First-principles data

BaInBi (I41md) by LAK => density of states within about 0.2 eV of the Fermi energy 0.448 states/eV per atom
cubic perovskite CaSnO3 by DFT (PBEsol) => a 4.023 Å, ρ_calc 5.273 g/cc, average nearest-neighbour interatomic distance 2.178 Å [expt.: a = 3.8 Å (diffraction); CaSnO3 (perovskite type, Pnma): density 5.572 g/cm³ (X-ray cell volume)]
TiMo (Cmmm), +3.38% shear strain between [100] and [010] by PET-OMAD-S (machine-learned potential) => lowest zone-centre optic mode frequency (negative when imaginary) 176.6 cm-1
rock-salt VC (Fm-3m) by DFT-LDA => compression modulus 339 GPa
Mg2PtPd (Fm-3m), +1% uniaxial strain along [111], other dimensions held by DFT (PBE) => calculated band gap 0.00 eV
In2GaSb3 (P3m1) by r2SCAN meta-GGA => ρ_calc 5.551 g/cc, average nearest-neighbour interatomic distance 2.747 Å, a 4.539 Å, length of lattice vector c 11.14 Å, avg. NN distance at the Sb site (4 neighbors) 2.783 Å
ordered Hf0.5Ti0.5O2 (P21), uniaxially strained by +1% along [100] by DFT (PBE) => E(ε) − E(0) 0.695 meV/atom, applied uniaxial stress (σ > 0 for tension) 2.318 GPa
HfZr3O8 (Immm) by DFT (PBE) => volume per atom 13.0 Å³ per atom